With DFT (PBEsol), we obtain for tetragonal Cu2Ge2Nd (No. 139) a volume per atom of 17.0 Å3/atom.
Calculations on orthorhombic Ag3F7Mn2 (No. 38) with r2SCAN+U yield a magnetization M of 0.00 Bohr magnetons per atom.
With r2SCAN meta-GGA, we obtain for orthorhombic GdS3Sc (No. 62) a crystal density of 4.59 g/cm³, a ΔE vs. competing phases of -9 meV per atom and a cohesive energy of 5.67 eV atom⁻¹.
With r2SCAN meta-GGA, we obtain for hexagonal F14Sr4Zn3 (No. 189) a volume per atom of 13.4 Å3/atom. In the lab, F14Sr4Zn3 (Cm) shows a volume of 13.49 Å³/atom (294 K, diffraction).
With linear response in PBEsol, we obtain for hexagonal B2MgNi3 (No. 180) a λ of 0.10.
With DFT (PBEsol), we obtain for NaScF4 (P3) a volume per atom of 10.6 Å3/atom. Experimentally, NaScF4 (P31) has a volume of 12.50 Å³/atom (293 K, diffraction).
Calculations on BaCuScS3 (Cmcm) with r2SCAN meta-GGA yield a G-modulus of 39 GPa and a Young's modulus E of 98 GPa.
Calculations on MnPtBi (F-43m) with r2SCAN+rVV10 yield a magnetization M of 1.42 Bohr magnetons per atom.
With r2SCAN meta-GGA, we obtain for hexagonal AlCo4Y (No. 180) a site magnetic moment (max.) of 1.86 Bohr magnetons, a magnetisation μ_0M of 0.85 T, an absolute DOS spin polarization at E_F of 42 % and a FM stabilisation energy against the most favourable competing order of 110 meV per magnetic atom. When AlCo4Y (alloy, P6/mmm) is measured, the ordered moment is 1.5 μB (for Co, 2 K, powder neutron diffraction). When AlCo4Y (alloy, P6/mmm) is measured, the saturation moment per atom is 0.7 μB (4 K, magnetisation to 9 T).
Calculations on orthorhombic AsFeMn3Sn (No. 25) with r2SCAN meta-GGA yield a site magnetic moment (max.) of 4.05 Bohr magnetons, a magnetisation μ_0M of 0.69 T, an absolute DOS spin polarization at E_F of 4 % and a FM stabilisation energy against the most favourable competing order of -58 meV per magnetic atom.
With r2SCAN+rVV10, we obtain for orthorhombic Cs2NaRb3Se3 (No. 38) a theoretical E_g of 2.15 eV.
With r2SCAN+rVV10, we obtain for wurtzite lithium iodide a heat of formation of -1.36 eV atom⁻¹. Experiment gives LiI (NaCl type, Fm-3m) a formation enthalpy of -64.6 kcal/mol (298 K).
Calculations on spinel cadmium chromium sulfide with DFT (PBE) yield a volume per atom of 19.6 Å3/atom. When it is measured, the volume is 19.05 Å³/atom (diffraction).
With DFT (PBE), we obtain for orthorhombic As4Be3K2Si (No. 21) a magnetization M of 0.00 Bohr magnetons per atom.
Calculations on tetragonal TeTh2 (No. 129) with r2SCAN+rVV10 yield a G-modulus of 18.2 GPa and a Young's modulus E of 50.8 GPa.
With r2SCAN+U, we obtain for tetragonal AuF6Fe (No. 87) a heat of formation of -1.80 eV atom⁻¹.
Calculations on rock-salt NaBr (Fm-3m) with r2SCAN0 yield a theoretical E_g of 6.57 eV. As measured, it has a band gap of 7.5 eV (rock-salt, approximate).
With r2SCAN meta-GGA, we obtain for trigonal C2Hf3Pb2 (No. 164) (NM calculation) a theoretical E_g of 0.00 eV.
With r2SCAN meta-GGA, we obtain for tetragonal Ge2PdTh6 (No. 140) a volume per atom of 27.4 Å3/atom.
With r2SCAN+U, we obtain for Li4CrBr6F (F-43m) a G-modulus of 7 GPa and a Young's modulus E of 19 GPa.
Calculations on orthorhombic Br5PdTl3 (No. 71) with r2SCAN+rVV10 yield a magnetization M of 0.00 Bohr magnetons per atom.
With r2SCAN meta-GGA, we obtain for trigonal AlKO4Ti (No. 147) a crystal density of 2.74 g/cm³, a ΔE vs. competing phases of 23 meV per atom and a cohesive energy of 5.96 eV atom⁻¹.
With HSEsol, we obtain for hexagonal S4Se2Sr3Zr3 (No. 189) a heat of formation of -1.88 eV atom⁻¹.
With r2SCAN meta-GGA, we obtain for rhombohedral AlCrN2 (No. 166) a magnetization M of 0.00 Bohr magnetons per atom.
Calculations on Cl2O (I41/amd) with a fit to the RPA's screening (on r2SCAN's bands) yield a screening wave vector of 1.26 Å⁻¹.
With r2SCAN+U, we obtain for monoclinic CoFeNiO4 (No. 8) a crystal density of 5.49 g/cm³ and a ΔE vs. competing phases of 36 meV per atom.
Calculations on hexagonal BaPtSb (No. 187) with r2SCAN meta-GGA yield a volume per atom of 29.9 Å3/atom.
Calculations on hexagonal BaCoN (No. 194) with r2SCAN+rVV10 yield a site magnetic moment (max.) of 1.34 Bohr magnetons, a magnetisation μ_0M of 0.00 T and a FM stabilisation energy against the most favourable competing order of -329 meV per magnetic atom.
Calculations on orthorhombic SbF3 (antimony trifluoride) (No. 40) with r2SCAN+D4, averaged at 300 K yield a mean hole effective mass m_h* of 2.50 mₑ.
With r2SCAN meta-GGA, we obtain for orthorhombic Ag2BaSnTe4 (No. 23) a volume per atom of 34.7 Å3/atom.
With r2SCAN+rVV10, we obtain for tetragonal As4Cs2Si2Zn (No. 132) a G-modulus of 23 GPa and a Young's modulus E of 57 GPa.
With r2SCAN meta-GGA, we obtain for orthorhombic CrK3S4 (No. 42) a heat of formation of -1.11 eV atom⁻¹.